Calculated properties

At the r²SCAN level, La2Ir3CuZn4 (P-4m2) shows a ρ of 10.65 g/cm³, an average distance from each atom to its closest neighbor of 2.635 angstrom, a cell length a of 4.072 angstrom, a cell parameter along the c axis of 11.09 angstrom and an average Zn-site bond length (first coordination sphere) of 2.533 angstrom.

At the r²SCAN+rVV10 level, C7H3ClN2O2 (P-1) shows a volume per atom of 12 Å³ per atom. Experiment gives it a volume of 12.91 Å³/atom (294 K, diffraction).

At the PBEsol level, CsKH2I4 (I422) (remark: without LO-TO splitting) shows a highest optical phonon frequency at Γ of 903 1/cm.

According to SCAN+rVV10, NaCrO2 (C2/m) (remark: doubtful: it includes the strain energy of another functional's geometry) has a formation energy per atom of -2.4 eV/atom. Experiment gives NaCrO2 (R-3m) a formation enthalpy of -876.5 kJ/mol (298 K, Kubaschewski's thermochemical tables).

According to PBEsol+DMFT, NiPd2CuSn4 (C2/m) has a largest lasting magnetic moment of any d shell in the paramagnetic regime of 0.065 μ_B, a highest instantaneous on-site magnetic moment of the d electrons of 0.956 μ_B and a QP mass enhancement of 1.075.

According to PBEsol, weberite CrF7Na2Ni ((001) biaxial strain, ε = -1%) has a total magnetic moment per atom of 0.5 μB per atom.

At the HSE06 level, HfNb2O10W (No. 75) (at 10 gigapascals) shows an E_onset (α = 10 μm⁻¹) of 5.157 eV, a reflectance at 589 nm of 13.40 %, a refractive index at a wavelength of 589 nm of 2.155, an extinction coefficient at 589 nm of 0.000, a refractive index at a wavelength of 193 nm of 2.335 and an extinction coefficient at 193 nm of 1.168.

At the rVV10 level, BiAsSe3 (R3m) shows a volume per atom of 27 Å³ per atom.

According to RPA@PBEsol, RuCo4NiTi2 (R-3m) (remark: doubtful: it includes the strain energy of another functional's geometry) has a formation energy per atom of -0.1 eV/atom.

According to HSE06, F4HLi5 (No. 166) ((0001) biaxial strain, ε = +4.5%) has an electron effective mass of 0.73 m0.

According to PBEsol, GaIn3AlN5 (R3m) (-0.75% uniaxial strain along [11-20]) has a volume per atom of 14 Å³ per atom.

According to LDA, CoPt7Si2 (No. 139) has a total magnetic moment per atom of 0.3 μB per atom.

At the PET-OMAD-S+D3(BJ) (machine-learned potential) level, ordered CuIn0.5Al0.5SSe (No. 1) shows a K0 of 78 GPa.

At the r²SCAN level, Al9CoRuW (No. 146) shows a density of electronic states g(E) within roughly 0.4 eV on either side of the Fermi level of 0.304 states/eV per atom, a spin polarization near the Fermi level of -44.05 % and a largest single-site spin moment (m_max) of 1.309 μ_B.

According to r²SCAN, CrMoO3 (No. 167) has a ρ of 5.721 g/cm³, an average distance from each atom to its closest neighbor of 1.961 angstrom, a cell length a of 5.291 angstrom, a cell parameter along the c axis of 14.08 angstrom and a mean Mo-site bond distance (CN = 6) of 2.052 angstrom.

According to LDA (VWN), Ir6ScV (No. 123) has a density of electronic states g(E) within roughly 0.2 eV on either side of the Fermi level of 0.777 states/eV per atom.